DFT results

PBEsol+D3(BJ) gives trigonal B4P3Sb [P3m1] an average volume per atom of 12.7 Å³ per atom.
vdW-DF3-opt1 gives ScIrCoGa [F-43m] an average volume per atom of 14.0 Å³ per atom.
GGA-PBEsol predicts that ZrTiS4 [P-1] has an average volume per atom of 18.5 Å³ per atom.
MACE-MPA-0 (machine-learned potential) gives Li2TlAsI6 [R-3] (+1% uniaxial strain along [0001]) an average volume per atom of 39.9 Å³ per atom.
PET-MAD-S 1.6+D3(BJ) (machine-learned potential) predicts that tetragonal FrNbS4Tl2 [I-42m] (+1.6% uniaxial strain along [110]) has an average volume per atom of 31.3 Å³ per atom.
r²SCAN predicts that ScAlWO6 [P-31c] has an average volume per atom of 10.4 Å³ per atom.
HSE gives tetragonal Ag2Cu3Ta [P4mm] (at 16 GPa) an average volume per atom of 13.5 Å³ per atom.
r²SCAN predicts that RuIrGa2 [P4/mmm] has an average volume per atom of 13.6 Å³ per atom.
LDA predicts that triclinic Br3I [P-1] (at 2 GPa) has an average volume per atom of 28.4 Å³ per atom.
GGA-PBEsol gives tetragonal CoTe4Zn3 [P-42m] an average volume per atom of 26.9 Å³ per atom.
PET-OMat-S (machine-learned potential) gives monoclinic ordered Ge0.625Si0.375 [Cm] an average volume per atom of 22.4 Å³ per atom.
SevenNet-l3i5 (machine-learned potential) predicts that TiTa3 [C2/m] has an average volume per atom of 17.9 Å³ per atom.
When TiN (Fm-3m) is measured, the volume is 9.49 Å³/atom (diffraction). GGA-PBEsol predicts that TiN [R3m] has an average volume per atom of 9.4 Å³ per atom.
As measured, AlGeMn (P4/nmm) has a volume of 15.15 Å³/atom (diffraction). PET-OMat-S (machine-learned potential) predicts that Cu2Sb-type AlGeMn has an average volume per atom of 14.9 Å³ per atom.
SG4 predicts that trigonal InN3ScY [P3m1] (-2.25% biaxial strain in the (10-10) plane) has an average volume per atom of 12.2 Å³ per atom.
GGA-PBEsol predicts that tetragonal F6MgRa2 [I4/mmm] has an average volume per atom of 15.5 Å³ per atom.
When As4ClKO6 (P6/mmm) is measured, the volume is 17.68 Å³/atom (diffraction). SCAN+rVV10 predicts that hexagonal As4ClKO6 [P6/mmm] has an average volume per atom of 17.3 Å³ per atom.
r²SCAN gives hexagonal Al2P2Sr [P6_3/mmc] an average volume per atom of 22.8 Å³ per atom.
r2SCAN-L gives trigonal O6Os2Sr [P-31m] (+0.5% biaxial strain in the (0001) plane) an average volume per atom of 14.1 Å³ per atom.
As measured, AuTi (Pm-3m) has a volume of 17.23 Å³/atom (diffraction). vdW-DF-cx gives B11 AuTi an average volume per atom of 16.5 Å³ per atom.
MACE-MPA-0 (machine-learned potential) gives cubic NiPt7 [Fm-3m] (+2% biaxial strain in the (001) plane) an average volume per atom of 15.4 Å³ per atom.
GFN1-xTB (tight binding) gives orthorhombic CGe8Si [Imm2] (-3.6% biaxial strain in the (001) plane) an average volume per atom of 20.8 Å³ per atom.
r²SCAN predicts that tetragonal Hf2Sb3Sn [P-4m2] (+2.25% biaxial strain in the (100) plane) has an average volume per atom of 24.4 Å³ per atom.
PET-OMat-S (machine-learned potential) gives rhombohedral AcNaTe2 [R-3m] an average volume per atom of 37.4 Å³ per atom.